DFT results

DFT (PBEsol) predicts that In₅Sb₄Bi(11-20) surface in R3m, #160 (9.3 Å thin film) has a calculated E_g (direct) of 0.643 eV. DFT (PBEsol) gives ordered Si₀.₅Sn₀.₅(0001) surface in P-6m2, #187 (H-passivated thin film, t = 7.0 Å) a calculated E_g (direct) of 0.368 eV. DFT (PBEsol) predicts that ilmenite NaSbO₃(11-20) surface in R-3, #148 (10.7 Å thin film) has a calculated E_g (direct) of 2.058 eV. In experiments on bulk NaSbO3 (ilmenite, R-3), the band gap is 3.6 eV. DFT (PBEsol) gives the (11-20) surface of ScAlN2 in P3m1 (10.0 Å film) a calculated E_g (direct) of 2.252 eV. HSE06 hybrid DFT gives a thin (11-20)-oriented layer of CaMg₂Bi₂ (approximately 10 Å thick) a calculated E_g (direct) of 1.078 eV. DFT (PBEsol) gives the (11-20) surface of ZnSiN2 in R-3m (5.6 Å film) a calculated E_g (direct) of 1.096 eV. r2SCAN+D4 predicts that KAgSb₂S₄(100) surface in C2, #5 (17.1 Å thin film) has a calculated E_g (direct) of 1.507 eV. RPBE+D3 gives wurtzite GaAs in P63mc a calculated E_g (direct) of 0.616 eV. Measurements on GaAs (zincblende, F-43m) find a band gap of 1.43 eV. HSE06@PBE gives Bi₂Te₂S in R3m, #160 a calculated E_g (direct) of 0.963 eV. In experiments on Bi2Te2S (R-3m), the band gap is 0.22 eV (polycrystal, from the Seebeck coefficient against temperature). WC gives ordered Hf₀.₅Zr₀.₅O₂(100) surface in P2₁, #4 (10.2 Å thin film) a calculated E_g (direct) of 3.420 eV. PBE+D3(BJ) predicts that ilmenite-type MgSiO₃ has a calculated E_g (direct) of 6.589 eV. In experiments on MgSiO3 (enstatite, Pbca), the band gap is 8.8 eV (300 K, normal-incidence specular reflectance). PW91 gives CsKTe₃(110) surface in Cmc2₁, #36 (20.8 Å thin film) a calculated E_g (direct) of 0.547 eV. rev-vdW-DF2 gives ordered InSe₀.₅S₀.₅ in Pm, #6 a calculated E_g (direct) of 0.461 eV. HSE06@PBE gives ordered In₀.₂Ga₀.₄Al₀.₄As(010) surface in Cm, #8 (4.1 Å thin film) a calculated E_g (direct) of 2.445 eV. HSE06@PBE predicts that the (11-20) surface of wurtzite ZnS in P63mc (5.8 Å film) has a calculated E_g (direct) of 3.836 eV. In the lab, bulk ZnS (2H, P63mc) shows a band gap of 3.91 eV (2 K, gap at Gamma). BLYP predicts that Ge₅Si(11-20) surface in P3m1, #156 (H-passivated thin film, t = 8.1 Å) has a calculated E_g (direct) of 1.327 eV.